First-principles data

Pt
functional: GGA-PBEsol
incompressibility: 284 GPa
experiment: bulk modulus = 278.3 GPa (298 K, isothermal)

SnGe3Si2N8 [Pm], +2.25% shear strain between [001] and [010]
functional: GGA-PBE
remark: doubtful
directional harmonic mean hole mass ⟨1/mh*⟩⁻¹: 2.002 m_0

delta′-NbN
functional: RPBE
mean atomic volume: 11.1 Å^3/atom
experiment: volume = 10.55 Å³/atom (diffraction)

Mo3Ta3C4Si2 [P-3m1]
functional: GGA-PBE
calculated density: 10.34 g/cc
mean distance to the closest neighbouring atom: 2.246 Å
a: 3.131 Å
lattice parameter c: 17.68 Å
average first-shell bond length around the Ta site: 2.202 Å

ordered Ge1.5Si1.5N4 [C2], -4.5% uniaxial strain along [001]
functional: PET-OMat-S (machine-learned potential)
mean atomic volume: 10.5 Å^3/atom

TiHfC [R3m], +0.5% biaxial strain in the (0001) plane
functional: GGA-PBE
out-of-plane strain ε⊥ for the (0001) orientation: -0.291 %

CdPbP2 [P-4m2], at 2 GPa
functional: GGA-PBEsol
mean atomic volume: 25.6 Å^3/atom

ordered W0.25Mo0.75Se0.75Te1.25 [Pm], -1.5% biaxial strain in the (001) plane
functional: r2SCAN+D3(BJ)
mean atomic volume: 23.5 Å^3/atom

FeNi2Nb4As8 [P-4m2]
functional: GGA-PBE
E_f: -0.30 eV atom⁻¹

SrGeCO [P3m1]
functional: r2SCAN+rVV10
E_f: 0.12 eV atom⁻¹

MgSrSe2 [P4/mmm]
functional: r2SCAN+rVV10
remark: doubtful
conduction-band effective mass: 0.16 m_0

ordered GeS0.5Te0.5 [Cm], -1% biaxial strain in the (100) plane
functional: GGA-PBE
elastic strain energy: 1.351 meV atom⁻¹
mean biaxial stress (tension positive): -0.851 GPa

orthorhombic VLaO3, +0.5% biaxial strain in the (001) plane
functional: GGA-PBE
net magnetic moment μ: 0.40 μ_B/atom

Li3VO4 [Pnma], +3% uniaxial strain along [001]
functional: LAK
calculated Eg^dir: 4.429 eV
experiment: unstrained Li3VO4 (Pmn21): optical gap = 3.87 eV (single crystal, UV-visible transmission edge)

CoRh [P-3m1]
functional: SevenNet-0 (machine-learned potential)
arithmetic mean of the Voigt and Reuss shear moduli: 65.72 GPa
VRH-averaged elastic modulus E: 179.0 GPa
C11: 338.3 GPa
C12: 224.3 GPa
C13: 112.6 GPa
C33: 371.9 GPa

MoCrN2 [Pmm2], -1% biaxial strain in the (001) plane
functional: GGA-PBE
density of states within about 0.2 eV of the Fermi energy: 0.634 states/eV per atom
mean Fermi velocity ⟨vF⟩: 3.476 10⁵ m/s
elastic strain energy: 4.682 meV atom⁻¹
mean biaxial stress (tension positive): -8.100 GPa